{"compound": "trigonal yttrium scandium indium nitride (YSc4InN6)", "space_group": "P3m1", "method": "GGA-PBEsol", "bulk modulus [GPa]": 198}
{"compound": "TaMoCo3Ni3", "space_group": "Amm2", "method": "PBEsol+SOC", "density of states within about 0.2 eV of the Fermi level [states/eV per atom]": 0.642}
{"compound": "LiSr2AgP2", "space_group": "Pmmn", "method": "GGA-PBEsol", "volume [Å³/atom]": 22.0}
{"compound": "tetragonal Pt4HgCu5 intermetallic", "space_group": "P4/mmm", "method": "vdW-DF-C09", "remark": "doubtful: it includes the strain energy of another functional's geometry", "formation energy [eV/atom]": -0.10}
{"compound": "Ga4TeSe3", "space_group": "R3m", "method": "PBEsol+D3", "electron effective mass [m_e]": 0.13}
{"compound": "monoclinic palladium chromium selenide (PdCrSe4)", "space_group": "P2/m", "system": "spins alternating (010) planes", "method": "mBEEF", "magnetic moment [μB/atom]": 0.00}
{"compound": "Pt2NiAuAl6", "space_group": "P3m1", "method": "MACE-MPA-0 (machine-learned potential)", "lowest optical phonon at the zone centre (negative if imaginary) [cm⁻¹]": 60.99}
{"compound": "tetragonal MgZrCoRh intermetallic", "space_group": "P-42m", "method": "HSE", "density of states within about 0.4 eV of the Fermi level [states/eV per atom]": 0.266}
{"compound": "hexagonal RhRu6Pt intermetallic", "space_group": "P-6m2", "system": "on the lattice of RhCo6Pt", "method": "TPSS", "density of states within about 0.2 eV of the Fermi level [states/eV per atom]": 0.782}
{"compound": "orthorhombic Na2Se (disodium selenide)", "space_group": "Cmcm", "system": "on the lattice of Ag2Se", "method": "GGA-PBEsol", "bulk modulus [GPa]": 32}
{"compound": "orthorhombic GePt6Si2", "space_group": "Cmcm", "method": "PET-OMAD-S (machine-learned potential)", "formation energy [eV/atom]": -0.63}
{"compound": "monoclinic VF4 (vanadium(IV) fluoride)", "space_group": "P2_1/c", "system": "spins ferromagnetic", "method": "DFT-LDA", "largest spin moment on one atom [μB]": 0.956}
{"compound": "K2PdS2", "space_group": "Cmc21", "method": "r²SCAN", "volume [Å³/atom]": 24.9}
{"compound": "cubic magnesium cadmium germanide (MgCdGe)", "space_group": "F-43m", "system": "+0.75% uniaxial strain along [111]", "method": "DFT-LDA", "energy relative to the unstrained cell [meV/atom]": 0.196, "uniaxial stress, positive in tension [GPa]": 0.384}
{"compound": "tetragonal barium copper phosphide (BaCu2P2)", "space_group": "P4/nmm", "system": "-1.5% biaxial strain in the (001) plane", "method": "r²SCAN", "volume [Å³/atom]": 18.0}
{"compound": "monoclinic Ca4O5S3Sn2", "space_group": "Pm", "system": "-1% biaxial strain in the (001) plane", "method": "WC", "remark": "doubtful", "hole mass (harmonic mean over directions) [m_e]": 0.749}
{"compound": "cubic Cs2H6Si", "space_group": "Fm-3m", "system": "+2% uniaxial strain along [001]", "method": "DFT-LDA", "electron effective mass [m_e]": 0.41}
{"compound": "CoPt2Pd5", "space_group": "I4/mmm", "system": "spins alternating (110) planes", "method": "r²SCAN", "remark": "doubtful: the cells may be in different spin or electronic states, so their differences needn't come from the stated change", "density [g/cm³]": 13.93, "mean distance to the nearest neighbour [Å]": 2.706}
{"compound": "MgHf2Ni9", "space_group": "P4/mmm", "method": "GGA-PBEsol", "formation energy [eV/atom]": -0.39}
{"compound": "Hf4SnS6Se4", "space_group": "P3m1", "system": "at 0.5 GPa", "method": "r2SCAN+rVV10", "lattice constant a [Å]": 3.676, "lattice constant c [Å]": 29.79, "density [g/cm³]": 6.386, "mean distance to the nearest neighbour [Å]": 2.577}
{"compound": "orthorhombic BaCrO4 (barium chromate(VI))", "space_group": "Pnma", "method": "PET-OMAD-S (machine-learned potential)", "volume [Å³/atom]": 15.1, "measured": "volume 15.38 Å³/atom (diffraction)"}
{"compound": "rhombohedral Sb2TeZn", "space_group": "R3m", "method": "PBEsol+D3", "calculated band gap [eV]": 0.00}
{"compound": "orthorhombic Al3InN2P2", "space_group": "Cmm2", "system": "on the lattice of InAl3N2As2", "method": "GGA-PBEsol", "calculated band gap [eV]": 0.00}
{"compound": "hexagonal hafnium manganese gallium carbide (HfMnGaC)", "space_group": "P-6m2", "method": "TM", "magnetic moment [μB/atom]": 0.35}